Calculated properties

- RbHSO₄ (P2₁/c): r²SCAN (remark: without LO-TO splitting) highest-frequency Γ mode without LO–TO splitting 2989 cm-1
- CsGdCdTe3 (Cmcm), at 300 K: r²SCAN+rVV10 median heat-carrier speed in the least thermally conductive direction 0.72 km s⁻¹, median relaxation time of heat-carrying phonons along the lowest-κ direction 15 ps
- Tl₆TeO₁₂ (R3̄): r²SCAN root-mean-square displacement of thallium along the c axis at 298 K 0.081 Å, root-mean-square displacement of thallium perpendicular to the c axis at 298 K 0.081 Å, root-mean-square displacement of tellurium along the c axis at 298 K 0.067 Å, root-mean-square displacement of tellurium perpendicular to the c axis at 298 K 0.063 Å, root-mean-square displacement of oxygen along the c axis at 298 K 0.089 Å, root-mean-square displacement of oxygen perpendicular to the c axis at 298 K 0.093 Å
- orthorhombic NaNH₂: r²SCAN (remark: without LO-TO splitting) highest-frequency Γ mode without LO–TO splitting 3457 cm-1; vs observed: highest zone-centre phonon = 3261 cm⁻¹ (powder, 295 K, Raman spectroscopy)
- LiSiON (Pca2₁), evaluated at temperature T = 600 K: r²SCAN frequency at 50% cumulative lattice thermal conductivity 123 cm-1, frequency at 90% cumulative lattice thermal conductivity 410 cm-1
- GaMg₂AgS₄ (I4̄2m): r²SCAN root-mean-square displacement of silver along the c axis at 298 K 0.174 Å, root-mean-square displacement of silver perpendicular to the c axis at 298 K 0.148 Å, root-mean-square displacement of magnesium along the c axis at 298 K 0.118 Å, root-mean-square displacement of magnesium perpendicular to the c axis at 298 K 0.113 Å, root-mean-square displacement of gallium along the c axis at 298 K 0.099 Å, root-mean-square displacement of gallium perpendicular to the c axis at 298 K 0.101 Å
- Hg₄MgS₅ (I4̄m2): r²SCAN + SOC (remark: The undoped crystal's own electrons and holes change the coefficient by 10 μV/K or more up to 10¹⁹ per cm³ at 600 K and up to 10¹⁹ at 900 K, and the second set's often at heavier doping and lower temperature too. Those values, of which some even have their sign reversed, hang on the gap, and on giving electrons and holes the same relaxation time. r2SCAN usually makes a gap too narrow. HSE06 gives these bands a gap of 0.94 eV) undoped Seebeck coefficient at room temperature -508 μV/K, undoped Seebeck coefficient at 600 K -254 μV/K, undoped Seebeck coefficient at 900 K -174 μV/K
- Rb₃ErP₂O₈ (P3̄m1), electrons in the conduction band: r²SCAN + SOC maximum PF/τ at room temperature 2.8 ×10¹⁰ W/(m K² s), maximum PF/τ at 600 K 7.7 ×10¹⁰ W/(m K² s), maximum PF/τ at 900 K 14 ×10¹⁰ W/(m K² s)